cubic CsCdCl3: theory against experiment

Lattice constant a. Calculations give 5.325 Å with DFT-PBE, 5.209 Å with DFT-PBEsol, 5.287 Å with DFT-HSE06 and 5.26 Å with DFT-r2SCAN. In the lab it is 5.2 Å (diffraction).

Volume. Calculations give 29.82 Å³/atom with PBE+D3, 29.56 Å³/atom with DFT-HSE06, 27.26 Å³/atom with PET-OMAD-S+D3(BJ) (machine-learned potential), 26.64 Å³/atom with DFT (LDA), 31.21 Å³/atom with BEEF-vdW, 29.25 Å³/atom with SevenNet-l3i5+D3(BJ) (machine-learned potential), 29.85 Å³/atom with B3PW91, 30.76 Å³/atom with MS-PBEl, 29.2 Å³/atom with MS2, 28.26 Å³/atom with DFT-PBEsol, 27.78 Å³/atom with PBEsol+D3, 30.19 Å³/atom with DFT-PBE, 32.07 Å³/atom with BLYP and 29.1 Å³/atom with DFT-r2SCAN. In the lab it is 28.12 Å³/atom (diffraction).